## IrAl2 (space group Fm-3m)
MACE-MPA-0 (machine-learned potential) results
volume per atom: 17.0 Å^3/atom

## Zn2CdSnO4 (space group Pm)
DFT (PBE) results
volume per atom: 14.6 Å^3/atom

## shandite (Pb2Ni3S2)
PET-OMat-S (machine-learned potential) results
volume per atom: 18.2 Å^3/atom
experimental value: volume = 17.51 Å³/atom (diffraction)

## Ca2PbF6 (space group P-3m1), +1% biaxial strain in the (11-20) plane
DFT (PBE) results
volume per atom: 15.4 Å^3/atom

## HgZnTe2 (space group R3m)
r²SCAN+SOC results
volume per atom: 31.8 Å^3/atom

## 1T-HfSe2 (space group P-3m1)
PBE+D3(BJ) results
volume per atom: 24.2 Å^3/atom

## Mg2STe (space group P3m1), -1% biaxial strain in the (11-20) plane
MACE-MPA-0+D3(BJ) (machine-learned potential) results
volume per atom: 27.2 Å^3/atom

## Ni2IrRuSi8 (space group P4/mmm)
DFT (PBE) results
volume per atom: 14.4 Å^3/atom